Computed values

gallium aluminum arsenide Ga₄AlAs₅ in R3m by DFT (PBE) -> theoretical minimum direct band gap 0.360 eV [experiment: Al0.2Ga0.8As (alloy, F-43m): band gap 1.76 eV (film, low temperature, -400 mV bias, photocurrent onset)]
lead zirconium bromide PbZrBr₆, atomically thin sheet, +3% equibiaxial in-plane strain by DFT (PBEsol) -> theoretical minimum direct band gap 2.785 eV
indium gallium aluminum phosphide In₃Ga₂AlP₆ in C222 by DFT-LDA -> theoretical minimum direct band gap 1.085 eV
CsRbBr8 in Pc by HSE06 hybrid DFT -> theoretical minimum direct band gap 3.227 eV
lanthanum aluminum oxide LaAlO₃ in P3m1, same cell size and shape as LaScO₃ by DFT-LDA -> theoretical minimum direct band gap 1.934 eV [experiment: unstrained LaAlO3 (R-3c): band gap 5.6 eV (single crystal, optical measurement)]
SiGe₅N₈ in I-4, +1.5% (001) biaxial strain by PBE0 -> theoretical minimum direct band gap 4.279 eV
strontium zirconium titanium oxide Sr₂ZrTiO₆ in P4mm by PBE0 -> theoretical minimum direct band gap 4.570 eV
tungsten molybdenum oxide WMoO₆ in P4cc, +2% (110) biaxial strain by HSE06@PBE -> theoretical minimum direct band gap 1.589 eV
ScAlN2 in P4/mmm, -1.2% biaxial strain in the (100) plane by revPBE -> theoretical minimum direct band gap 0.728 eV
zinc-blende SnC, uniaxially strained by +1.6% along [110] by HSE06@PBE -> theoretical minimum direct band gap 1.413 eV
barium yttrium protactinium oxide Ba₂YPaO₆ in Fm-3m, at a pressure of 2.5 GPa by HSE06 hybrid DFT -> theoretical minimum direct band gap 5.665 eV
LaAgOS in P3m1 by r²SCAN+D3(BJ)-ATM -> theoretical minimum direct band gap 0.329 eV